DFT results

| Formula | Space group | Theory | Lattice parameter a [angstrom] | experiment |
|---|---|---|---|---|
| CsCl-type MgRh | Pm-3m, no. 221 | RPBE | 3.153 | a = 3.099 Å (diffraction) |